{"compound": "triclinic C₂₀H₁₄CdN₁₆S₂", "space_group": "P1̄", "method": "r²SCAN+rVV10", "G-modulus [GPa]": 9.1, "Young's modulus (Y) [GPa]": 23.5, "lateral contraction ratio ν": 0.29, "crystal density [g/cm3]": 1.91, "modulus of hydrostatic compression [GPa]": 17.0, "universal anisotropy factor AU": 3.5}
{"compound": "monoclinic MgVN₂", "space_group": "P2/c", "method": "DFT-r2SCAN", "G-modulus [GPa]": 151, "Young's modulus (Y) [GPa]": 360, "lateral contraction ratio ν": 0.19, "crystal density [g/cm3]": 4.56, "modulus of hydrostatic compression [GPa]": 193, "universal anisotropy factor AU": 0.14}
{"compound": "alpha-Li₄Zn(PO₄)₂", "method": "DFT-r2SCAN", "G-modulus [GPa]": 37.1, "Young's modulus (Y) [GPa]": 93.5, "lateral contraction ratio ν": 0.26, "crystal density [g/cm3]": 2.91, "modulus of hydrostatic compression [GPa]": 65.3, "universal anisotropy factor AU": 0.24}
{"compound": "triclinic Yb₂(C₂O₄)(HPO₃)₂·4H₂O", "space_group": "P1̄", "method": "DFT-r2SCAN", "G-modulus [GPa]": 26.7, "Young's modulus (Y) [GPa]": 68.2, "lateral contraction ratio ν": 0.28, "crystal density [g/cm3]": 3.65, "modulus of hydrostatic compression [GPa]": 45.2, "universal anisotropy factor AU": 1.7}
{"compound": "monoclinic BaPt₂InSn", "space_group": "P2₁/m", "method": "DFT-r2SCAN", "G-modulus [GPa]": 17.8, "Young's modulus (Y) [GPa]": 49.9, "lateral contraction ratio ν": 0.40, "crystal density [g/cm3]": 10.4, "modulus of hydrostatic compression [GPa]": 85.8, "universal anisotropy factor AU": 2.2}
{"compound": "MgTiZnIn", "space_group": "Pmmm", "method": "DFT-r2SCAN", "G-modulus [GPa]": 54.3, "Young's modulus (Y) [GPa]": 133, "lateral contraction ratio ν": 0.22, "crystal density [g/cm3]": 5.80, "modulus of hydrostatic compression [GPa]": 79.7, "universal anisotropy factor AU": 0.33}
{"compound": "orthorhombic Y₂FeC₄", "space_group": "Ibam", "method": "DFT-r2SCAN", "G-modulus [GPa]": 68.9, "Young's modulus (Y) [GPa]": 179, "lateral contraction ratio ν": 0.30, "crystal density [g/cm3]": 5.19, "modulus of hydrostatic compression [GPa]": 147, "universal anisotropy factor AU": 1.1}
{"compound": "tetragonal SrMgCuGe₂", "space_group": "I4̄m2", "method": "DFT-r2SCAN", "G-modulus [GPa]": 45.5, "Young's modulus (Y) [GPa]": 110, "lateral contraction ratio ν": 0.21, "crystal density [g/cm3]": 5.17, "modulus of hydrostatic compression [GPa]": 63.0, "universal anisotropy factor AU": 0.09}
{"compound": "TaNiAs", "space_group": "Pnma", "method": "DFT-r2SCAN", "G-modulus [GPa]": 74.8, "Young's modulus (Y) [GPa]": 200, "lateral contraction ratio ν": 0.34, "crystal density [g/cm3]": 12.4, "modulus of hydrostatic compression [GPa]": 206, "universal anisotropy factor AU": 0.17}
{"compound": "orthorhombic Sr₂AuAl₃", "space_group": "Fmmm", "method": "DFT-r2SCAN", "G-modulus [GPa]": 23.9, "Young's modulus (Y) [GPa]": 60.6, "lateral contraction ratio ν": 0.27, "crystal density [g/cm3]": 4.70, "modulus of hydrostatic compression [GPa]": 36.6, "universal anisotropy factor AU": 2.2}
{"compound": "Fe5Ni7", "space_group": "C2/m", "method": "DFT-r2SCAN", "G-modulus [GPa]": 74.5, "Young's modulus (Y) [GPa]": 198, "lateral contraction ratio ν": 0.33, "crystal density [g/cm3]": 8.59, "modulus of hydrostatic compression [GPa]": 194, "universal anisotropy factor AU": 0.92}
{"compound": "tetragonal NiPt₄Cu", "space_group": "P4/mmm", "method": "DFT-r2SCAN", "G-modulus [GPa]": 87.9, "Young's modulus (Y) [GPa]": 235, "lateral contraction ratio ν": 0.34, "crystal density [g/cm3]": 17.9, "modulus of hydrostatic compression [GPa]": 240, "universal anisotropy factor AU": 0.48}
{"compound": "monoclinic Ag₃CoF₆", "space_group": "P2₁/c", "method": "r²SCAN+U", "G-modulus [GPa]": 8.9, "Young's modulus (Y) [GPa]": 25.5, "lateral contraction ratio ν": 0.43, "crystal density [g/cm3]": 6.03, "modulus of hydrostatic compression [GPa]": 54.3, "universal anisotropy factor AU": 2.7}
{"compound": "orthorhombic Co₂Pt", "space_group": "Pnma", "method": "DFT-r2SCAN", "G-modulus [GPa]": 96.1, "Young's modulus (Y) [GPa]": 251, "lateral contraction ratio ν": 0.31, "crystal density [g/cm3]": 13.8, "modulus of hydrostatic compression [GPa]": 219, "universal anisotropy factor AU": 1.2}
{"compound": "cubic ScAgAuAl", "space_group": "F4̄3m", "method": "DFT-r2SCAN", "G-modulus [GPa]": 31.4, "Young's modulus (Y) [GPa]": 86.4, "lateral contraction ratio ν": 0.38, "crystal density [g/cm3]": 8.93, "modulus of hydrostatic compression [GPa]": 118, "universal anisotropy factor AU": 2.4}
{"compound": "Sc3FeAg", "space_group": "P21/m", "method": "DFT-r2SCAN", "G-modulus [GPa]": 27.9, "Young's modulus (Y) [GPa]": 74.2, "lateral contraction ratio ν": 0.33, "crystal density [g/cm3]": 4.86, "modulus of hydrostatic compression [GPa]": 71.6, "universal anisotropy factor AU": 0.45}
{"compound": "orthorhombic Ti₃AlC", "space_group": "Cmcm", "method": "DFT-r2SCAN", "G-modulus [GPa]": 109, "Young's modulus (Y) [GPa]": 263, "lateral contraction ratio ν": 0.21, "crystal density [g/cm3]": 4.22, "modulus of hydrostatic compression [GPa]": 148, "universal anisotropy factor AU": 0.09, "experimental value": "Ti3AlC (Pm-3m): shear modulus = 83.4 GPa (powder), Young's modulus = 208.9 GPa (powder), Poisson's ratio = 0.25 (powder), bulk modulus = 140.4 GPa (powder)"}
{"compound": "Ni5SiB", "space_group": "P4/mmm", "method": "DFT-r2SCAN", "G-modulus [GPa]": 97.6, "Young's modulus (Y) [GPa]": 258, "lateral contraction ratio ν": 0.32, "crystal density [g/cm3]": 7.95, "modulus of hydrostatic compression [GPa]": 243, "universal anisotropy factor AU": 0.70}
{"compound": "orthorhombic Ti₃Co₄Ge₂Si₂", "space_group": "Immm", "method": "DFT-r2SCAN", "G-modulus [GPa]": 104, "Young's modulus (Y) [GPa]": 260, "lateral contraction ratio ν": 0.25, "crystal density [g/cm3]": 6.70, "modulus of hydrostatic compression [GPa]": 173, "universal anisotropy factor AU": 0.13}
{"compound": "ScZnSn", "space_group": "P63/mmc", "method": "DFT-r2SCAN", "G-modulus [GPa]": 44.9, "Young's modulus (Y) [GPa]": 112, "lateral contraction ratio ν": 0.25, "crystal density [g/cm3]": 6.16, "modulus of hydrostatic compression [GPa]": 68.9, "universal anisotropy factor AU": 0.69}
{"compound": "tetragonal Ca₂Rh₄ZnAs₃", "space_group": "P4̄m2", "method": "DFT-r2SCAN", "G-modulus [GPa]": 38.4, "Young's modulus (Y) [GPa]": 105, "lateral contraction ratio ν": 0.37, "crystal density [g/cm3]": 7.39, "modulus of hydrostatic compression [GPa]": 130, "universal anisotropy factor AU": 0.17}
{"compound": "tetragonal AgCuHgSnS₄", "space_group": "I4̄", "method": "DFT-r2SCAN", "G-modulus [GPa]": 18.8, "Young's modulus (Y) [GPa]": 51.4, "lateral contraction ratio ν": 0.37, "crystal density [g/cm3]": 5.60, "modulus of hydrostatic compression [GPa]": 63.8, "universal anisotropy factor AU": 1.0}
{"compound": "La4PtSi3", "space_group": "Pmm2", "method": "DFT-r2SCAN", "G-modulus [GPa]": 27.7, "Young's modulus (Y) [GPa]": 73.3, "lateral contraction ratio ν": 0.32, "crystal density [g/cm3]": 6.65, "modulus of hydrostatic compression [GPa]": 68.4, "universal anisotropy factor AU": 0.55}
{"compound": "Zr4Ni2S", "space_group": "C2/m", "method": "DFT-r2SCAN", "G-modulus [GPa]": 51.2, "Young's modulus (Y) [GPa]": 136, "lateral contraction ratio ν": 0.33, "crystal density [g/cm3]": 6.66, "modulus of hydrostatic compression [GPa]": 131, "universal anisotropy factor AU": 0.65}